Computed values

Task: estimate the MACE-MPA-0 (machine-learned potential) result for Ba3HfO7Sn (I4mm, #107).
Answer: bulk modulus B 118 GPa

In the lab, NV (Fm-3m) shows a bulk modulus of 267.7 GPa (film, from elastic constants measured by line-focus acoustic microscopy).
Q: What does GGA-PBE give for WC-type NV (P-6m2, #187)?
A: The bulk modulus B is 332 GPa.

Task: estimate the MACE-MPA-0 (machine-learned potential) result for ordered Al0.5InGa0.5S3 (R3, #146).
Answer: bulk modulus B 71 GPa

Measurements on Fe (Im-3m) find a bulk modulus of 173 GPa (single crystal, from single-crystal elastic constants).
Q: What does optB88-vdW give for bcc Fe (Im-3m, #229)?
A: The bulk modulus B is 193 GPa.

Task: estimate the GGA-PBE result for In2PAs (P-4m2).
Answer: bulk modulus B 54 GPa

Task: estimate the MACE-MPA-0+D3(BJ) (machine-learned potential) result for AlGa2O6Sc (R3, #146).
Answer: bulk modulus B 199 GPa

Q: What does r²SCAN give for ordered Ba0.25Ca0.75 (Fm-3m, #225)?
A: The bulk modulus B is 13 GPa.

Task: estimate the PET-OMat-S (machine-learned potential) result for NbO4V (I41md, #109).
Answer: bulk modulus B 194 GPa

Q: What does Stillinger-Weber (force field) give for Zn2SeTe (P3m1)?
A: The bulk modulus B is 78 GPa.

In the lab, Ta (Im-3m) shows a bulk modulus of 191 GPa (bcc).
Task: estimate the GGA-PBEsol result for Ta (Im-3m).
Answer: bulk modulus B 209 GPa

Q: What does GGA-PBE give for cubic Laves phase CaNi2?
A: The bulk modulus B is 91 GPa.

Q: What does PET-OMat-S (machine-learned potential) give for AgBr6K2W (Fm-3m, #225)?
A: The bulk modulus B is 24 GPa.